Simulation summary

PtNi (Pmmn), +2% uniaxial strain along [001] / PBEsol+SOC / DOS within ~0.2 eV of EF 1.616 states/eV per atom / highest spin magnetic moment among all atomic sites 0.668 μB / maximum absolute m_orb over all atomic sites 0.064 μB [experiment: unstrained Ni0.5Pt0.5 (alloy, Fm-3m): ordered moment = 0.28 μB (for Ni, magnetic diffuse neutron scattering)]
TiMn4Mo (F-43m) / LDA (remark: doubtful: the average over energy may be far from the value at the Fermi level itself, and can even change the other way) / DOS within ~0.2 eV of EF 1.632 states/eV per atom
Fe3 Ni4 Pt1 (#12), -1.5% biaxial strain parallel to (010) / PBEsol / DOS within ~0.2 eV of EF 0.758 states/eV per atom / spin polarization P close to the Fermi level -51.10 % / highest spin magnetic moment among all atomic sites 2.774 μB / energy relative to the unstrained structure 4.222 meV atom⁻¹ / mean in-plane normal stress in the tension-positive convention -4.063 GPa
B11 TiAu, uniaxial strain ∥ [001]: +1.6% / SCAN / DOS within ~0.2 eV of EF 0.495 states/eV per atom / average electron speed at the Fermi level 4.258 10⁵ m/s / energy relative to the unstrained structure 2.227 meV atom⁻¹ / σ (uniaxial, tension positive) 2.463 GPa
Rh (R-3m), at 6 GPa / TASK / DOS within ~0.2 eV of EF 1.403 states/eV per atom / average electron speed at the Fermi level 4.366 10⁵ m/s
Rh2CoAl3 (P4/mmm) / LAK / DOS within ~0.2 eV of EF 0.236 states/eV per atom / spin polarization P close to the Fermi level 40.75 % / highest spin magnetic moment among all atomic sites 0.881 μB
Al4 Ba2 Cu1 Ir1 (#38), +2.4% biaxial strain parallel to (100) / LDA / DOS within ~0.2 eV of EF 0.585 states/eV per atom
Ge4 Pt2 Ta3 Zr1 (#8) / r2SCAN / DOS within ~0.2 eV of EF 0.348 states/eV per atom
Bi2 Ga1 In1 (#25) / WC / DOS within ~0.2 eV of EF 0.473 states/eV per atom / average electron speed at the Fermi level 9.286 10⁵ m/s
Pd3In2 (P-3m1) / HSE06 / DOS within ~0.2 eV of EF 0.354 states/eV per atom
Cu2 P2 U1 (#164), +0.75% biaxial strain parallel to (101̄0) / TM / DOS within ~0.2 eV of EF 0.518 states/eV per atom / spin polarization P close to the Fermi level 98.78 % / highest spin magnetic moment among all atomic sites 1.980 μB [experiment: unstrained Cu2 P2 U1 (P-3m1): ordered moment = 2 μB (for U)]
Co2 Ga3 (#164) / MS2 / DOS within ~0.2 eV of EF 0.824 states/eV per atom
NiAs-type BeTe (#194), at 5 GPa / r2SCAN / DOS within ~0.2 eV of EF 0.144 states/eV per atom
AgCuAu2Sn2 (Immm), +2% uniaxial strain along [100], other dimensions held / r2SCAN / DOS within ~0.2 eV of EF 0.322 states/eV per atom / energy relative to the unstrained structure 2.706 meV atom⁻¹ / σ (uniaxial, tension positive) 2.279 GPa
Al1 Hf2 (#139) / rev-vdW-DF2 / DOS within ~0.2 eV of EF 0.426 states/eV per atom / average electron speed at the Fermi level 5.402 10⁵ m/s
Pd2 Si1 (#139) / r2SCAN / DOS within ~0.2 eV of EF 0.333 states/eV per atom
Pt3 Se4 (#166), at 1 GPa / BLYP / DOS within ~0.2 eV of EF 0.342 states/eV per atom
Rh2 Ta3 V1 (#42) / LDA / DOS within ~0.2 eV of EF 0.857 states/eV per atom
Mn1 Se3 Ta1 (#11), at 2 GPa / HSE06 / DOS within ~0.2 eV of EF 0.454 states/eV per atom / highest spin magnetic moment among all atomic sites 4.085 μB
Cu1 Se1 (#87) / N12 / DOS within ~0.2 eV of EF 0.344 states/eV per atom
marcasite RhN₂ / r2SCAN-L / DOS within ~0.2 eV of EF 0.552 states/eV per atom
Mo8 Ta1 (#139), at 3 GPa / r2SCAN (remark: doubtful: the k-mesh, or the interpolation on it, may be too coarse) / DOS within ~0.2 eV of EF 0.515 states/eV per atom
P2 Pt5 Y2 (#123) / WC (remark: doubtful) / DOS within ~0.2 eV of EF 0.322 states/eV per atom
Cu1 Pd1 Sn6 (#148) / optPBE-vdW / DOS within ~0.2 eV of EF 0.431 states/eV per atom